DFT results

When BiMn2ScO6 (space group R3) is calculated with HSE06, the magnetic moment is 0.8 μB/atom.
When CrAsBr (space group P-6m2) (on the lattice of MoAsBr) is calculated with rSCAN, the magnetic moment is 1.0 μB/atom.
When Ba4FeNiO8 (space group Pc) is calculated with PBEsol, the magnetic moment is 0.4 μB/atom.
We ran PBE on MnFe2Co (space group Pmmm) and found that its magnetic moment is 2.0 μB/atom.
We ran AM05 on Pt4GeV (space group P-6m2) and found that its magnetic moment is 0.2 μB/atom.
We ran PBE+U on CaTi2Cr2O9 (space group Pmmn) and found that its magnetic moment is 0.3 μB/atom.
We ran r2SCAN on Na2CoNiO3 (space group C2/c) and found that its magnetic moment is 0.0 μB/atom.
When Mn3TeO6 (space group R-3) (-2.25% biaxial strain in the (11-20) plane, other dimensions held) is calculated with r2SCAN (remark: not the ground state), the magnetic moment is 1.5 μB/atom.
We ran r2SCAN on TiBiSc2O6 (space group R3) (lattice parameters set to TiBiFe2O6 values) and found that its magnetic moment is 0.1 μB/atom.
We ran r2SCAN on Sr2InNiO5 (space group Ima2) and found that its magnetic moment is 0.1 μB/atom.
When V3Al3B5 (space group P6_3/mmc) is calculated with PBE, the magnetic moment is 0.0 μB/atom.
We ran PBE+U on CsNiZn3F9 (space group P-6c2) and found that its magnetic moment is 0.1 μB/atom.
Experiment gives unstrained CrTe (P63/mmc) a saturation moment per atom of 1.2 μB (extrapolated to 0 K). When NiAs-type chromium(II) telluride (+2.25% shear deformation between [11-20] and [0001]) is calculated with PBE, the magnetic moment is 1.9 μB/atom.
We ran PBE on FeCo2Ni (space group P4/mmm) (biaxially strained by +1% in the (100) plane, cell otherwise fixed) and found that its magnetic moment is 1.6 μB/atom.
We ran PBE+U on MgNi2O3 (space group Immm) and found that its magnetic moment is 0.0 μB/atom.
Experimentally, MnPt3 (Cu3Au type, Pm-3m) at ambient pressure has a saturation moment per atom of 1.03 μB (77 K). We ran LDA on L12 MnPt3 (space group Pm-3m) (pressure: 6 GPa) and found that its magnetic moment is 1.0 μB/atom.
We ran PBEsol on Mn3Fe3Ge2 (space group P-6m2) (-4.5% uniaxial strain along [0001]) and found that its magnetic moment is 1.3 μB/atom.
In the lab, unstrained Ba2FeMoO6 (Fm-3m) shows a saturation moment per atom of 0.36 μB (powder, SQUID magnetometry). When double perovskite barium iron molybdenum oxide ([111] axis strained uniaxially by -0.75%) is calculated with PBEsol, the magnetic moment is 0.4 μB/atom.
When LaIrNiAs2 (space group P3_221) is calculated with PBE, the magnetic moment is 0.0 μB/atom.
When KCu3MnS4 (space group P-43m) (+1.5% biaxial strain in the (001) plane) is calculated with PBEsol, the magnetic moment is 0.3 μB/atom.
We ran r2SCAN on TiCrN2 (space group P-3m1) (+1% equibiaxial strain in (0001)) and found that its magnetic moment is 0.7 μB/atom.
In experiments on BiMnO3 (monoclinic distorted perovskite, C2/c), the saturation moment per atom is 0.72 μB (ceramic, 5 K, magnetometry). We ran rev-vdW-DF2 on BiMnO3 (space group R3c) and found that its magnetic moment is 0.8 μB/atom.
When TiNb3Co4 (space group P4/mmm) (-2% biaxial strain in the (001) plane) is calculated with PW91, the magnetic moment is 0.7 μB/atom.
When AgPd2FeO4 (space group C2/m) (biaxially strained by -3% in the (001) plane, cell otherwise fixed) is calculated with PBEsol, the magnetic moment is 0.2 μB/atom.